Computed values

Task: estimate the DFT-r2SCAN result for Ca3Mg7Al2 [No. 166].
Answer: spectral extent of optical hyperbolicity 0.00 eV and average interband ε₂ between 800 and 2500 nm 55

Task: estimate the DFT-r2SCAN result for TaV2Al [No. 123].
Answer: unscreened plasma energy of the conduction electrons 2.53 eV, smallest eigenvalue of the unscreened plasma frequency tensor 2.30 eV, first (lowest) plasmon energy 19.08 eV, solar absorptance at zero transmittance 46 %, luminous transmittance of a 10 nm thick film 18 % and spectral extent of optical hyperbolicity 0.00 eV

Task: estimate the DFT-r2SCAN result for CeRh2Si2 [I4/mmm].
Answer: small-sphere absorption in water over the 400–700 nm range 19 μm²/μm³ and small-sphere absorption in water over the 700–1350 nm range 4.2 μm²/μm³

Q: What does DFT-r2SCAN give for Ca2ScRh7As3 [No. 119]?
A: The ε2 at 0.5 eV excluding the intraband (Drude) term is 83, the ε2 at 0.75 eV excluding the intraband (Drude) term is 50, the ε2 at 1 eV excluding the intraband (Drude) term is 35, the ε2 at 1.25 eV excluding the intraband (Drude) term is 31, the ε2 at 1.5 eV excluding the intraband (Drude) term is 29 and the ε2 at 2 eV excluding the intraband (Drude) term is 17.

Q: What does DFT-r2SCAN give for CoNi2Ir [No. 25]?
A: The mean Bader charge on cobalt atoms is 0.34 e, the mean Bader charge on nickel atoms is 0.08 e and the mean Bader charge on iridium atoms is -0.50 e.

Task: estimate the DFT-HSE06 result for CaZn2F6 [No. 12].
Answer: calculated electronic band gap 6.89 eV

Q: What does DFT-r2SCAN give for Tb5Ge3B [No. 193]?
A: The small-sphere absorption in water over the 400–700 nm range is 17 μm²/μm³ and the small-sphere absorption in water over the 700–1350 nm range is 6.9 μm²/μm³.

Q: What does DFT-r2SCAN give for CrV2Te3Se [No. 8]?
A: The shear modulus μ is 36.2 GPa, the elastic modulus is 90.7 GPa, the ν is 0.25, the theoretical density is 6.22 g/cm3, the bulk modulus (K) is 60.5 GPa and the A^U is 0.44.

Q: What does DFT-r2SCAN give for CaTiS3 (calcium titanium sulfide) [No. 62]?
A: The first-order pressure coefficient of the electronic gap is -10.8 meV/GPa, the calculated volume deformation potential of the band gap aV is 0.87 eV, the calculated aV (lowest direct gap) is 0.87 eV and the bulk modulus (K) is 80.7 GPa.

Q: What does DFT-HSE06 give for LaZn3P3 [No. 176]?
A: The calculated electronic band gap is 1.08 eV.
In the lab, LaZn3P3 (hexagonal ScAl3C3-type, P63/mmc) shows a band gap of 0.4 eV (powder, UV-Vis diffuse reflectance).

Task: estimate the DFT-r2SCAN result for Cs2Zn3O4 [No. 72].
Answer: average Bader volume per Cs atom 29.8 Å³, average Bader volume per Zn atom 11.1 Å³ and average Bader volume per O atom 15.2 Å³

Q: What does DFT-r2SCAN give for YSc2Ag4Si4 [Immm]?
A: The resistivity–mean free path product along the worst axis is 62.8 ×10⁻¹⁶ Ω m².

Task: estimate the DFT-r2SCAN result for europium-151 Mössbauer spectra of Eu2AuGe3 [No. 69].
Answer: average Mössbauer isomer shift (IS) referenced to EuF3 -10.3 mm/s

Task: estimate the DFT-r2SCAN result for Ba3Pt2Ga4 [C2/m].
Answer: DOS at EF with SOC 0.54 per eV per atom

Q: What does r²SCAN+rVV10 give for ordered CsCeSe0.5S1.5 [No. 156]?
A: The mean atomic volume is 32.2 Å^3/atom.

Q: What does DFT-HSE06 give for NH4VO3 [No. 57]?
A: The calculated electronic band gap is 4.70 eV.

Q: What does DFT-r2SCAN give for Ag4Al5 [C2/m]?
A: The mean Bader charge on silver atoms is -0.79 e and the mean Bader charge on aluminum atoms is 0.63 e.

Task: estimate the r²SCAN+rVV10 result for C11H16BNO4 [P21].
Answer: shortest H–O bond length 0.99 Å, shortest H–N bond length 1.03 Å, shortest C–H bond length 1.08 Å, shortest C–O bond length 1.25 Å, shortest B–O bond length 1.37 Å and shortest C–C distance 1.39 Å

Q: What does DFT-r2SCAN give for Ba2TbSbO6 [No. 225]?
A: The shear modulus μ is 85.7 GPa, the elastic modulus is 215 GPa, the ν is 0.25, the theoretical density is 7.15 g/cm3, the bulk modulus (K) is 145 GPa and the A^U is 0.17.

Q: What does r²SCAN+rVV10 give for KTl2InCl6 [No. 148]?
A: The shortest In–Cl bond length is 2.52 Å, the shortest K–Cl bond length is 3.02 Å and the shortest Tl–Cl bond length is 3.21 Å.

Task: estimate the DFT-r2SCAN result for TaNbAl6 [P4/mmm].
Answer: calculated electronic band gap 0.00 eV

Q: What does DFT-r2SCAN give for LaCoAl2 [Cmcm]?
A: The mean atomic volume is 19.0 Å^3/atom.

Task: estimate the DFT-r2SCAN result for Ca3Zr3WN8 [R-3m].
Answer: Zr NQCC (absolute value) 20.5 MHz, highest Zr NQR frequency 5.77 MHz, electric field gradient Vzz at W 3.23 ×10²¹ V/m² and W-site field-gradient asymmetry parameter 0.00

Task: estimate the r²SCAN+U shifted to the HSE06 gap result for TlMo(AsO4)2 [No. 2].
Answer: calculated absorption onset relative to the band gap 0.09 eV, absorption threshold for vertical transitions at α = 10 μm⁻¹ 3.56 eV, linear absorption coefficient (direct transitions, 589 nm) 2.0 per μm and theoretical maximum power conversion efficiency of a 0.5 μm thick solar cell from direct absorption 24.2 %